Computed values

Compound; Symmetry; Case; experimental value; Method; Remark; Result
Cd4MnTe5; I-4; -; "Cd0.8Mn0.2Te (alloy, F-43m): band gap 1.9 eV (0 K, band-edge photoluminescence); Cd4MnTe5 (alloy, F-43m): band gap 1.72 eV (UV-visible-NIR absorption edge)"; HSE06; -; "computed minimum direct band gap 1.92 eV; computed band gap in the presence of spin-orbit coupling 1.71 eV"
NaBi₅Ta₄O₁₈; Cm; -; -; G0W0@r²SCAN; -; one-shot GW band gap 4.52 eV
magnesium zirconate (MgZrO₃); R3c; Na interstitial defect (Naᵢ); -; the study of a defect (r²SCAN, against HSE06's band edges, with one trapped carrier's self-interaction removed); -; "defect formation energy E_f (EF at midgap, most favorable chemical potentials) 0.60 eV; Na_i formation energy (EF at midgap, elemental Na reference) 0.49 eV"
SrAu₂SnSe₄; I222; -; -; HSE06; -; computed band gap Eg 1.90 eV
Cu3Au-type VPt₃; -; -; -; r2SCAN; -; "shear modulus 116 GPa; Young's modulus 302 GPa"
ottemannite tin sesquisulfide; -; -; band gap 1.15 eV (powder, optical measurement); QSGW with the vertex; -; "fundamental gap from vertex-corrected quasiparticle self-consistent GW 1.37 eV; smallest direct gap in vertex-corrected quasiparticle self-consistent GW 1.43 eV"
tungsten trioxide (WO₃); P2₁/c; (110) face; -; r2SCAN; perhaps lowered by a distortion; γ_surf 0.60 J/m^2
Li₂WF₆; P-31m; -; -; r²SCAN+U; -; formation energy per atom -2.97 eV per atom
KNa2GdI6; C2; -; -; r²SCAN+U, at the ground state's structure; -; estimated EC − E_5d(Ce³⁺) 0.68 eV
ScSbSe; P4/nmm; -; -; r2SCAN; -; atomic volume 23.1 A^3/atom
antimony telluride (Sb₂Te₃); R-3m; Pb incorporated on the Sb sublattice (Pb_Sb); -; the study of a defect (r²SCAN+rVV10, against HSE06's band edges); -; "defect formation energy E_f (EF at midgap, most favorable chemical potentials) -0.15 eV; E_form (lowest-energy defect site, midgap EF, growth conditions favouring the defect) -0.15 eV"
RhW₇Se₁₆(100); Amm2; -; -; r²SCAN+rVV10; -; γ_surf 0.20 J/m^2
Ag₂HgSnTe₂Se₂; C2; neutral Hg vacancy (V_Hg), Hg-rich conditions; -; r²SCAN+rVV10; -; ΔEf 0.89 eV
wurtzite indium phosphide; P6₃mc; Cd interstitial defect (Cdᵢ); -; r²SCAN+rVV10, against HSE06's band edges; -; "donor level below the CBM 0.26 eV; depth of the defect's deepest level from the nearer band edge 0.66 eV"
ErRh₆Ge₄; P-6m2; -; -; r2SCAN; -; formation energy per atom -0.78 eV per atom
Zr₂₁S₈; I4/m; -; -; r2SCAN; -; bulk elastic modulus 126 GPa